First-principles data

| Compound | Symmetry | Theory | Volume from auxiliary-field quantum Monte Carlo [A^3/atom] | Bulk modulus from auxiliary-field quantum Monte Carlo [GPa] | lab value |
|---|---|---|---|---|---|
| Al2CdGeN4 | Pmn2_1 | AFQMC on the volume (with the RPA's size correction and r2SCAN's curve) | 11.75 | 182 | - |
| strontium bromide (SrBr2) | C2/m | AFQMC on the volume (with the RPA's size correction and r2SCAN's curve) | 35.12 | 16 | SrBr2 (P4/n): volume = 32.08 Å³/atom (diffraction) |
| BaO4SnSr | I4mm | AFQMC on the volume (with the RPA's size correction and r2SCAN's curve) | 15.52 | 119 | - |
| chalcopyrite N2NaP | - | AFQMC on the volume (with the RPA's size correction and r2SCAN's curve) | 10.73 | 145 | volume = 10.78 Å³/atom (diffraction) |
| AlB4NO6 | F-43m | AFQMC on the volume (with the RPA's size correction and r2SCAN's curve) | 7.51 | 278 | - |
| cubic sodium selenoantimonate | - | AFQMC on the volume (with the RPA's size correction and r2SCAN+rVV10's curve) | 25.74 | 23 | volume = 26.38 Å³/atom (diffraction) |
| BaN4SrTiZr | P4mm | AFQMC on the volume (with the RPA's size correction and r2SCAN's curve) | 16.34 | 106 | - |
| AlGaO3 | R32 | AFQMC on the volume (with the RPA's size correction and r2SCAN's curve) | 9.12 | 246 | - |
| LiF | Fm-3m | AFQMC on the volume (with the RPA's size correction and r2SCAN+rVV10's curve) | 8.02 | 77 | volume = 8.17 Å³/atom (diffraction), bulk modulus = 69.58 GPa (rock salt, 295 K, adiabatic, Hill average from single-crystal constants, ultrasonic pulse) |
| BaBe2N2 | I4/mcm | AFQMC on the volume (with the RPA's size correction and r2SCAN's curve) | 13.43 | 93 | - |
| AlGaN2 | R-3m | AFQMC on the volume (with the RPA's size correction and r2SCAN's curve) | 8.88 | 262 | - |
| potassium magnesium carbonate (K2Mg(CO3)2) | R-3m | AFQMC on the volume (with the RPA's size correction and r2SCAN+rVV10's curve) | 11.87 | 53 | bulk modulus = 57 GPa (single crystal, synchrotron single-crystal XRD in a diamond-anvil cell) |